GdBrF<sub>2</sub> in R-3m, No. 166
functional: r²SCAN+U, at the ground state's structure
estimated E<sub>C</sub> − E_5d(Ce³⁺): 0.51 eV

Ba<sub>2</sub>BiNbO<sub>6</sub> in R-3, No. 148
functional: r²SCAN+rVV10
D<sub>calc</sub>: 7.15 g/cm^3
E<sub>hull</sub> (compound itself excluded from the hull): 18 meV atom⁻¹
atomisation energy per atom: 5.85 eV per atom

zinc-blende indium antimonide
functional: r²SCAN+rVV10
D<sub>calc</sub>: 5.67 g/cm^3
E<sub>hull</sub> (compound itself excluded from the hull): -183 meV atom⁻¹
atomisation energy per atom: 2.92 eV per atom
observed: density 5.77 g/cm³ (300 K), cohesive energy 2.78 eV per atom (enthalpy of atomisation)

α'-strontium orthosilicate in Pnma, No. 62
functional: HSE
computed minimum vertical gap between the valence and conduction bands: 6.21 eV
D<sub>calc</sub>: 4.54 g/cm^3
E<sub>hull</sub> (compound itself excluded from the hull): 9 meV atom⁻¹
observed: density 4.5 g/cm³ (orthorhombic, 298 K)

AlSiCN in P3m1, No. 156
functional: HSE
computed band gap: 4.4 eV

NbCu in P4/nmm, No. 129
functional: r²SCAN+rVV10
enthalpy of formation: 0.2 eV per atom

In15BSb16 in Cm, (010) surface
functional: r²SCAN+rVV10
surface energy σ: 0.5 J m⁻²

Ag2HgSnSe2S2 in P1
functional: r²SCAN+rVV10
formation energy of the most stable exchange antisite pair: 0.20 eV

LaNi<sub>3</sub>Ge<sub>2</sub>(101) surface in Imma, No. 74
functional: r²SCAN
remark: on (101), next to La and Ni
final-state energy for H<sub>2</sub> dissociation onto adjacent sites (r2SCAN): -1.19 eV

Sc<sub>4</sub>PdZn<sub>3</sub>(104) surface in P4/mmm, No. 123
functional: RPBE
H adsorption energy (RPBE): -0.76 eV

Sr<sub>17</sub>Cu<sub>18</sub>AuP<sub>18</sub>(021) surface in C2, No. 5
functional: r²SCAN
remark: perhaps lowered by a distortion
surface energy σ: 0.9 J m⁻²

Cu<sub>2</sub>CdSiSe<sub>2</sub>S<sub>2</sub>(100) surface in C2, No. 5
functional: HSE06, as a correction to r²SCAN+rVV10
IP_HSE06: 5.44 eV
EA (HSE06): 3.53 eV

Sr2CuTeO6 in I4/m
functional: r²SCAN
largest atomic magnetic moment: 0.68 μ_B
μ<sub>0M</sub>: 0.00 T
ferromagnetic stabilization energy relative to the lowest competing magnetic order: -2 meV per magnetic atom
observed: ordered moment 0.69 μB (for Cu, at 1.5 K, by neutron diffraction)

Ti<sub>2</sub>Pd<sub>5</sub>Ag<sub>4</sub>Pb in P4/mmm, No. 123
functional: r²SCAN
volume per atom: 17 Å3/atom

EuAuIn<sub>2</sub> in Cmcm, No. 63, element: In
functional: r²SCAN
average In 3d5/2 screening shift: 0.00 eV

Nd4PTe3 in Cmmm
functional: r²SCAN
volume per atom: 31 Å3/atom

CuPt-type PdAg(01-12) surface, sites: 1
functional: RPA, on RPBE's structures
H<sub>2</sub>O adsorption energy (RPA): -0.14 eV
NH<sub>3</sub> adsorption energy (RPA): -0.57 eV
random-phase approximation (RPA) relative adsorption energy ΔE<sub>ad</sub>(H<sub>2</sub>O) − ΔE<sub>ad</sub>(NH<sub>3</sub>): 0.43 eV

Y<sub>4</sub>Fe<sub>3</sub>Al<sub>16</sub>(001) surface in P4/mmm, No. 123
functional: r²SCAN
r2SCAN E<sub>ads</sub>(N<sub>2</sub>, molecular): -1.17 eV

ZrFe2P12 in C2/c
functional: r²SCAN+rVV10
enthalpy of formation: -0.5 eV per atom

Pr<sub>15</sub>SbI<sub>16</sub>O<sub>80</sub> in C2, No. 5
functional: HSE
remark: 4f levels left out
computed band gap: 2.7 eV

SrAu<sub>2</sub>SnSe<sub>4</sub> in I222, No. 23
functional: HSE
volume per atom: 30 Å3/atom

Mg<sub>2</sub>GaPN<sub>4</sub> in Pc, No. 7
functional: r²SCAN+rVV10
magnetization M: 0.0 Bohr magnetons per atom

Nb<sub>4</sub>O<sub>5</sub> in P4<sub>2</sub>/nmc, No. 137
functional: BEEF-vdW
D<sub>calc</sub>: 6.87 g/cm^3
E<sub>hull</sub> (compound itself excluded from the hull): 44 meV atom⁻¹
N(E<sub>F</sub>): 0.30 per eV per atom

Lu<sub>3</sub>Th in P6<sub>3</sub>/mmc, No. 194
functional: r²SCAN
formation energy of the most stable exchange antisite pair: -0.11 eV